Calculated properties

DFT-PBE run on rock-salt lithium iodide, uniaxial strain ∥ [001]: +1% finished: volume = 27.8 Å³ per atom [lab value: unstrained LiI (Fm-3m): volume = 27.00 Å³/atom (diffraction)]
MEAM (force field) run on TiAl (P4/mmm), 3 + 3 superlattice finished: volume = 16.9 Å³ per atom
DFT-PBE run on CdTe (cadmium telluride) finished: volume = 35.8 Å³ per atom [lab value: volume = 34.01 Å³/atom (diffraction)]
DFT-PBEsol run on B2 P1 Sb1 (R3m), uniaxial strain ∥ [0001]: +3% finished: volume = 15.0 Å³ per atom
DFT-r2SCAN run on cubic Laves phase TaBe2 finished: volume = 11.5 Å³ per atom
DFT-r2SCAN run on C2 Ta1 Ti1 (R-3m) finished: volume = 10.6 Å³ per atom
DFT-PBEsol run on rock-salt lead selenide (Fm-3m), uniaxial strain ∥ [001]: -3% finished: volume = 27.7 Å³ per atom [lab value: unstrained PbSe (Fm-3m): volume = 28.71 Å³/atom (diffraction)]
DFT-PBEsol run on N2 Sc1 Y1 (R3m) finished: volume = 16.0 Å³ per atom
CHGNet 0.3.0 (machine-learned potential) run on alpha-Zr (P63/mmc), -1% biaxial strain in the (0001) plane finished: volume = 23.2 Å³ per atom [lab value: unstrained Zr (P63/mmc): volume = 23.28 Å³/atom (diffraction)]
PET-OMat-S+D3(BJ) (machine-learned potential) run on antifluorite rubidium selenide (Fm-3m), -2.25% equibiaxial strain in (001) finished: volume = 41.3 Å³ per atom [lab value: unstrained Rb2Se (Fm-3m): volume = 42.97 Å³/atom (diffraction)]
PET-OMAD-S (machine-learned potential) run on KMgSb (P4/nmm) finished: volume = 31.1 Å³ per atom [lab value: volume = 31.65 Å³/atom (diffraction)]
DFT (LDA) run on GaBPSb (P3m1) finished: volume = 18.8 Å³ per atom